rhombohedral NaInSe2 (space group R-3m) by HSE06@PBE → theoretical band gap 1.8 eV
beta-tin (space group I41/amd), under 1 GPa pressure by MACE-MPA-0 (machine-learned potential) (remark: without LO-TO splitting) → ω_max(Γ) 116 cm^-1; vs expt.: Sn (β-Sn, I41/amd) at ambient pressure: highest zone-centre phonon = 132.5 cm⁻¹ (Γ5 mode, neutron scattering)
rock-salt barium sulphide (space group Fm-3m), under 1 GPa pressure by LDA → compression modulus 56 GPa; vs expt.: BaS (Fm-3m): bulk modulus = 55.1 GPa (high-pressure X-ray diffraction)
zinc-blende InP (space group F-43m) by GFN1-xTB (tight binding) → V/N 27 Å^3/atom; vs expt.: volume = 25.41 Å³/atom (diffraction)
TiRuAl2 (space group F-43m) by r2SCAN (remark: without LO-TO splitting) → ω_max(Γ) 386 cm^-1
TiWGe4 (space group P4/mmm) by MACE-MPA-0 (machine-learned potential) → enthalpy of formation -0.1 eV atom⁻¹
C40 tantalum disilicide (space group P6222) by PBEsol → density 9.164 g/cm³, mean nearest-neighbor separation 2.566 angstrom, a-axis length 4.766 angstrom, lattice parameter c 6.554 angstrom, average Ta-site bond length (10 nearest neighbors) 2.691 angstrom; vs expt.: density = 9.14 g/cm³ (hexagonal, theoretical density), a = 4.77, c = 6.55 Å
galena (PbS) (space group Fm-3m) by LDA → Hill shear modulus 35.15 GPa, E_VRH 89.40 GPa, single-crystal elastic constant C11 163.8 GPa, single-crystal elastic constant C12 16.05 GPa, single-crystal elastic constant C44 20.28 GPa, ω_max(Γ) of the simulation cell 119.8 cm^-1; vs expt.: shear modulus = 31.9 GPa (galena, 298 K, isotropic average), Young's modulus = 70.4 GPa (ultrasonic pulse echo), C11 = 127 GPa (rock salt, 300 K), C12 = 29.8 GPa (300 K), C44 = 24.8 GPa (cubic)